Computed values

calcium indium oxide (CaIn10O16) in R3m, No. 160 by r2SCAN => average volume per atom 14.1 Å3/atom
tin arsenide (Sn4As3) in R-3m, No. 166 by r²SCAN+rVV10 => average volume per atom 25.0 Å3/atom [observed: volume 24.76 Å³/atom (diffraction)]
half-Heusler MgCuBi by PBEsol => average volume per atom 21.2 Å3/atom
yttrium hafnium nitride (YHf3N4) in R-3m, No. 166 by r2SCAN => average volume per atom 12.2 Å3/atom
IrWO6 in P21/c by r2SCAN => average volume per atom 12.8 Å3/atom
Ca2B6O11 in P21/c by r2SCAN => average volume per atom 9.7 Å3/atom
intermetallic Ca2Pd3 in R-3m, No. 166 by r²SCAN+rVV10 => average volume per atom 20.9 Å3/atom
zinc-blende InSb in F-43m, No. 216 by r²SCAN+rVV10 => average volume per atom 34.7 Å3/atom [observed: volume 33.98 Å³/atom (diffraction)]